B2 CoGa
functional: LAK
cell volume per atom: 12.0 Å³ per atom
expt.: volume = 11.92 Å³/atom (diffraction)

PtSTe (P3m1)
functional: PBE+D3(BJ)
cell volume per atom: 20.0 Å³ per atom

HfSnO4 (P2_1/c)
functional: DFT (PBEsol)
cell volume per atom: 12.4 Å³ per atom

TaCrMo2N4 (P-6m2), -0.75% uniaxial strain along [11-20]
functional: DFT (PBEsol)
strain averaged over the two transverse directions: 0.172 %

rock-salt ZrN (Fm-3m), -3% biaxial strain in the (001) plane
functional: RPBE
cell volume per atom: 11.7 Å³ per atom
expt.: unstrained ZrN (Fm-3m): volume = 11.99 Å³/atom (diffraction)

Ta3WO8 (P2/m)
functional: DFT (PBE)
formation energy per atom: -2.39 eV per atom

NaLiLa2Hf4O12 (P1), on the lattice of NaLiLa2Ti4O12
functional: WC
calculated band gap: 3.51 eV

ZrHfO4 (I-4m2)
functional: MACE-MPA-0 (machine-learned potential)
formation energy per atom: -3.62 eV per atom

Ta3WHfC5 (Imm2)
functional: SCAN
near-Fermi-level density of states (DOS, window half-width ≈ 0.2 eV): 0.316 states/eV per atom

Zr2TiGeO8 (Cm), at 20 GPa
functional: r2SCAN meta-GGA
remark: doubtful
effective mass of electrons: 1.84 m0

YGaAlN3 (Imm2)
functional: MACE-MPA-0 (machine-learned potential)
lowest zone-center optical phonon frequency (negative if imaginary): -277.5 cm^-1

Mg2GdYNi8 (R3m)
functional: PBE+U
cell volume per atom: 14.3 Å³ per atom

anatase HfO2 (I41/amd)
functional: DFT (PBE)
remark: doubtful: it includes the strain energy of another functional's geometry
formation energy per atom: -3.64 eV per atom
expt.: HfO2 (monoclinic, P21/c): formation enthalpy = -1144.7 kJ/mol (298 K)

Mg15Pr6Fe8C (Fm-3m)
functional: DFT (PBE)
formation energy per atom: 0.27 eV per atom

HfZrP2Cl2, 2D sheet
functional: DFT (PBE)
calculated min. direct gap: 2.004 eV

MgB2H8 (P42nm), +1% biaxial strain in the (100) plane
functional: r2SCAN meta-GGA
cell volume per atom: 8.5 Å³ per atom

Si3Ge2Sn (P3m1), +3.6% biaxial strain in the (0001) plane, other dimensions held
functional: DFT (PBEsol)
lowest zone-center optical phonon frequency (negative if imaginary): 55.05 cm^-1

Ge3C (Cm)
functional: DFT (PBE)
near-Fermi-level density of states (DOS, window half-width ≈ 0.2 eV): 0.106 states/eV per atom

BiSbSeTe2 (P1), +4.5% shear strain between [100] and [001]
functional: r2SCAN+D3(BJ)
avg. NN distance rNN: 2.918 Å
shortest Te–X distance (X in the first shell): 2.922 Å
longest Te–neighbour distance in the first coordination sphere: 3.187 Å

TaNbN2 (Amm2)
functional: DFT (PBEsol)
near-Fermi-level density of states (DOS, window half-width ≈ 0.4 eV): 0.184 states/eV per atom

HfTiIr2Si4 (Pm), -2% uniaxial strain along [010]
functional: DFT (PBEsol)
cell volume per atom: 14.4 Å³ per atom

Sc2CH2 (I-4m2)
functional: PET-OMAD-S (machine-learned potential)
remark: without LO-TO splitting
highest phonon wavenumber at q = 0 (without LO–TO splitting): 1593 cm^-1

Mg2Zn2S3Se (P3m1), +0.8% biaxial strain in the (0001) plane
functional: DFT (PBEsol)
a-axis length: 3.975 Å
unit-cell parameter c: 12.78 Å
theoretical density: 3.365 g/cm³
avg. NN distance rNN: 2.395 Å
shortest S–X distance (X in the first shell): 2.323 Å
longest S–neighbour distance in the first coordination sphere: 2.458 Å

Cs2PbSnBr6 (P4/mmm), +2.4% biaxial strain in the (110) plane
functional: DFT (PBE)
a-axis length: 5.970 Å
unit-cell parameter c: 12.20 Å
theoretical density: 4.095 g/cm³
avg. NN distance rNN: 3.217 Å
shortest Cs–X distance (X in the first shell): 4.124 Å
longest Cs–neighbour distance in the first coordination sphere: 4.317 Å

Ni4GeSi3 (Pm), +0.8% biaxial strain in the (001) plane
functional: DFT (PBE)
calculated band gap: 0.00 eV

Al4PAs2Sb (Pmm2), +2.4% uniaxial strain along [100], other dimensions held
functional: PBE+D4
strain energy: 5.384 meV atom⁻¹
σ_uniaxial (tensile > 0): 2.973 GPa

Ga5P2As2Sb (Imm2)
functional: r2SCAN meta-GGA
cell volume per atom: 22.8 Å³ per atom

HgPb2Sn (Cm), at 3 GPa
functional: DFT (PBEsol)
a-axis length: 5.965 Å
b: 3.335 Å
unit-cell parameter c: 10.60 Å
theoretical density: 11.69 g/cm³
avg. NN distance rNN: 3.134 Å
shortest Pb–X distance (X in the first shell): 3.143 Å

In3AlAs4 (Cm), +2.25% shear strain between [001] and [010]
functional: GW (G0W0@PBE)
calculated min. direct gap: 0.906 eV

RuAsBr (P-6m2)
functional: rev-vdW-DF2
near-Fermi-level density of states (DOS, window half-width ≈ 0.2 eV): 0.727 states/eV per atom
spin polarization P close to the Fermi level: 4.46 %
largest on-site spin moment: 2.469 μB

rock-salt CsCl (Fm-3m)
functional: revPBE+D3
cell volume per atom: 45.8 Å³ per atom
expt.: volume = 43.24 Å³/atom (diffraction)

InGaSSe, 2D sheet, +1% uniaxial strain along a shortest lattice vector
functional: HSE03
remark: doubtful
EA: 4.42 eV